FeSn2 (space group Fddd), spins ferromagnetic; PBEsol; calculated band gap Eg: 0.00 eV
Ta-Nb compound Ta5Nb4 (space group I4/mmm), uniaxial strain ε = -1.5% along [001]; PET-MAD-S 1.6 (machine-learned potential); E_strained − E_unstrained: 0.853 meV per atom; applied uniaxial stress (σ > 0 for tension): -0.955 GPa
zinc lanthanum bismuth oxide Zn2LaBiO6 (space group R-3), under +1.8% shear between [11-20] and [1-100]; evGW@r²SCAN; calculated band gap Eg: 4.46 eV
cadmium mercury zinc selenide Cd3HgZn4Se8 (space group R3m), under an applied pressure of 1.5 GPa; r²SCAN; atomic volume: 25.2 Å3/atom
wurtzite MgTe (space group P63mc), -4.5% uniaxial strain along [11-20]; MS0; reciprocal of the direction-averaged inverse hole effective mass: 0.543 mₑ; E_strained − E_unstrained: 9.279 meV per atom; applied uniaxial stress (σ > 0 for tension): -1.965 GPa
Ti-Mn-Ir-Pt compound TiMnIrPt (space group Pmmm); HSE06; calculated band gap Eg: 0.00 eV
C18H10O2 (space group P21/c); r²SCAN+D3(BJ); average O-site bond length (2 nearest neighbors): 1.377 Å
C16H16N2S4 (space group P-1); HSE06+D3(BJ); calculated direct gap Eg,dir: 2.911 eV
RhCo (space group Pm-3m); WC; near-Fermi-level density of states (DOS, window half-width ≈ 0.2 eV): 1.626 states/eV per atom; mean magnitude of the group velocity on the Fermi surface: 2.907 10⁵ m/s; near-EF spin polarization: -51.44 %; max. atomic spin moment ms: 1.990 Bohr magnetons
A15 Cr3Ir; MS2; calculated band gap Eg: 0.00 eV; vs lab value: band gap 0 eV (a metal, no gap)
HfTiN2H2 (space group P4mm); MACE-MPA-0 (machine-learned potential); wavenumber of the lowest-lying optical phonon at the Brillouin zone centre (negative if imaginary): 130.8 cm⁻¹
CsRb2AsO4 (space group I-42m); HSE06+BSE; lowest direct exciton binding energy: 1.004 eV; index of refraction at 589 nm (excitons included): 1.734
Mg-Sc-Al compound Mg2ScAl (space group I4/mmm), cell parameters taken from Mg2ScZn; r²SCAN; near-Fermi-level density of states (DOS, window half-width ≈ 0.2 eV): 0.521 states/eV per atom
Zr-Cu-Cd compound ZrCu4Cd (space group F-43m), cell parameters taken from ZrCu4Zn; HSE06; incompressibility: 158 GPa
platinum vanadium tin sulfide PtV2SnS8 (space group P2/m); PBEsol+DMFT; largest lasting magnetic moment of any d shell in the paramagnetic regime: 1.163 Bohr magnetons; maximum instantaneous local moment of a d shell: 2.012 Bohr magnetons; m*/m_band: 1.972
magnesium aluminum selenide MgAl2Se4 (space group Ima2), chemically ordered, C2; BEEF-vdW; calculated band gap Eg: 1.55 eV
Nb-Ru-Al compound NbRu2Al (space group Fm-3m); MS1; atomic volume: 14.5 Å3/atom; vs lab value: volume 14.43 Å³/atom (diffraction)
GaB5P6 (space group P3m1), (10-10)-plane biaxial strain: +3%, cell clamped out of plane; r²SCAN; mean distance to the closest neighbouring atom: 2.034 Å; shortest B nearest-neighbour distance: 2.014 Å; longest B bond length in the first coordination shell: 2.048 Å
barium strontium gallium chloride BaSrGa2Cl10 (space group Imm2); PBEsol+D3; calculated band gap Eg: 2.19 eV
strontium nickel phosphide SrNi2P2 (space group I4/mmm), ε_biax = +1.2% in the (110) plane; rMS-RPBEl; near-Fermi-level density of states (DOS, window half-width ≈ 0.2 eV): 0.611 states/eV per atom; E_strained − E_unstrained: 1.123 meV per atom; mean in-plane stress (negative in compression): 1.127 GPa
wolframite-type InVO4 (space group P2/c), ε_biax = +2% in the (100) plane; PBEsol; atomic volume: 11.2 Å3/atom; vs lab value: unstrained InVO4 (Cmcm): volume 13.53 Å³/atom (diffraction)
Fe-Sn compound Fe7Sn (space group I4/mmm); LDA; net magnetization: 1.76 μ_B/atom
strontium scandium ruthenium oxide Sr2ScRuO6 (space group C2/m); HSE06; max. atomic spin moment ms: 2.163 Bohr magnetons; vs lab value: Sr2ScRuO6 (P21/c): ordered moment 1.97 μB (for Ru, 3 K, neutron powder diffraction)
Co4Rh (space group I4/m); LDA; near-Fermi-level density of states (DOS, window half-width ≈ 0.2 eV): 1.539 states/eV per atom; near-EF spin polarization: -36.03 %; max. atomic spin moment ms: 1.682 Bohr magnetons
K4AuI2Cl (space group P-1); r²SCAN; density: 3.372 g/cc; mean distance to the closest neighbouring atom: 3.341 Å; cell parameter a: 9.610 Å; b-axis length: 9.625 Å; lattice parameter c: 9.646 Å; average K-site bond length (6 nearest neighbors): 3.409 Å
Pb3S2Se (space group C2/c); PBEsol; calculated band gap Eg: 0.19 eV
Co8NiIr (space group P3m1); r²SCAN; near-Fermi-level density of states (DOS, window half-width ≈ 0.2 eV): 0.725 states/eV per atom; near-EF spin polarization: -51.19 %; max. atomic spin moment ms: 1.894 Bohr magnetons
Ni-Li compound Ni3Li (space group Pmm2); WC (remark: doubtful: it includes the strain energy of another functional's geometry); formation energy per atom: 0.04 eV atom⁻¹
Cr-Pd compound CrPd2 (space group Fmmm); PBEsol; near-Fermi-level density of states (DOS, window half-width ≈ 0.4 eV): 0.860 states/eV per atom; max. atomic spin moment ms: 2.424 Bohr magnetons
Co-Ga compound Co3Ga (space group Fm-3m); LDA (VWN); near-Fermi-level density of states (DOS, window half-width ≈ 0.2 eV): 1.374 states/eV per atom; mean magnitude of the group velocity on the Fermi surface: 1.966 10⁵ m/s; near-EF spin polarization: -66.13 %; max. atomic spin moment ms: 1.652 Bohr magnetons
Ba3HfMn2O9 (space group P-3m1); r²SCAN (remark: doubtful); conduction-band effective mass: 0.60 mₑ
Kr (space group P6_3/mmc); rVV10; second-order elastic constant C13: 2.77 GPa; second-order elastic constant C33: 11.16 GPa; second-order elastic constant C44: 2.41 GPa; Poisson's ratio (Hill): 0.284